Within GGA-PBE, ordered Sc0.75In0.25N [C2/m] (at 4.5 GPa) is found to have a longest Sc–X distance (X = first-shell neighbor) of 2.278 angstrom and a volume change of -2.253 %.
Pd2Au3Ag [C2/m] (-0.5% biaxial strain in the (001) plane) was studied in vdW-DF2, where its D(E) averaged from about 0.2 eV below to about 0.2 eV above EF equals 0.366 states/eV per atom, its E_strain equals 0.611 meV per atom and its mean in-plane stress (negative in compression) equals -0.647 GPa.
ordered Hf0.5Zr0.5SiO4 [P2] (on the lattice of HfTiSi2O8) was studied in GGA-PBE, where its calculated Eg (direct) equals 4.104 eV.
Within rVV10, an isolated sheet of titanium(IV) selenide (remark: doubtful) is found to have a workfunction of 5.39 eV.
Within GGA-PBEsol, Ba2TiSnO6 [P4/mmm] (+1.5% uniaxial strain along [100]) is found to have a c of 8.068 angstrom, a ρ_calc of 6.608 g/cm3, an average nearest-neighbor distance of 2.166 angstrom, a minimum first-shell distance around Ti of 1.940 angstrom, a longest Ti–X distance (X = first-shell neighbor) of 2.064 angstrom and an average transverse strain of -0.360 %.
Within GGA-PBE, an isolated sheet of Cd2AsBr (+2.4% uniaxial strain in its plane, at right angles to a shortest lattice vector) is found to have an average nearest-neighbor distance of 2.660 angstrom, a distance between the outermost atomic planes of 3.908 angstrom and a longest Br–X distance (X = first-shell neighbor) of 2.959 angstrom.
SrAu5 [P6/mmm] was studied in PET-OMat-S (machine-learned potential), where its mean atomic volume equals 21.9 Å^3/atom. Experiment gives it a volume of 21.10 Å³/atom (diffraction).
KYS2 [R-3m] (+3% uniaxial strain along [1-100], other dimensions held) was studied in GGA-PBE, where its static relative permittivity equals 13.3.
Within MACE-MPA-0 (machine-learned potential), Al3NPAs [Cm] is found to have a mean atomic volume of 17.4 Å^3/atom.
BaMnIrAs2 [I-4m2] was studied in SevenNet-0 (machine-learned potential), where its lowest zone-centre optic mode frequency (negative when imaginary) equals 55.20 1/cm.
NbVO5 [Cm] (+1.2% biaxial strain in the (010) plane) was studied in GGA-PBEsol (remark: doubtful), where its c equals 4.058 angstrom and its minimum first-shell distance around V equals 1.589 angstrom.
Within SevenNet-0 (machine-learned potential), ordered Mg0.25Zn0.75S [Pmm2] (+3% biaxial strain in the (001) plane, other dimensions held) is found to have an E_strain of 16.02 meV per atom and a mean in-plane stress (negative in compression) of 3.829 GPa.
Pb2LaTaO6 [C2/m] was studied in revPBE, where its me* equals 0.38 m0.
Within GGA-PBE, an isolated sheet of tantalum disulphide (+4% biaxial strain in its plane) (remark: doubtful) is found to have an E_strain of 32.84 meV per atom.
Within HSE, Al3NP2 [P3m1] is found to have a calculated Eg (direct) of 0.868 eV.
Within WC, In3AuP4 [Pmmm] is found to have a calculated VBM–CBM gap of 0.00 eV.
Ga2B4N5As [P3m1] (at 0.5 GPa) was studied in PBE+D3, where its calculated VBM–CBM gap equals 0.00 eV.
In2Ga3AlSb6 [P3m1] was studied in PBE+D3(BJ), where its formation enthalpy equals -0.07 eV/atom.
Within BLYP, Mo7CrN8 [P3m1] (+1.2% biaxial strain in the (0001) plane) is found to have a calculated VBM–CBM gap of 0.00 eV.
Within LDA, MoVS2Se2 [P-6m2] (+2.4% biaxial strain in the (0001) plane) is found to have a D(E) averaged from about 0.2 eV below to about 0.2 eV above EF of 0.557 states/eV per atom, a maximum local spin moment of 0.007 μ_B and a spin polarisation near the Fermi level of -16.34 %.
YScAlN3 [C2/m] (-1.2% uniaxial strain along [001]) was studied in MACE-MPA-0 (machine-learned potential), where its E_strain equals 1.090 meV per atom and its uniaxial stress (+ tensile, − compressive) equals -2.570 GPa.
La2MnAlO6 [P4/mmm] was studied in GGA-PBEsol, where its ρ_calc equals 6.868 g/cm3, its average nearest-neighbor distance equals 2.049 angstrom, its unit-cell edge length a equals 3.815 angstrom, its c equals 7.569 angstrom and its mean Mn-site bond distance (CN = 6) equals 1.913 angstrom.
Within PBE0@PBE, ordered In0.25Ga0.25Al0.5N [I-42m] is found to have a calculated VBM–CBM gap of 3.56 eV.
Within WC, TaGe2 [P6222] is found to have a D(E) averaged from about 0.2 eV below to about 0.2 eV above EF of 0.362 states/eV per atom.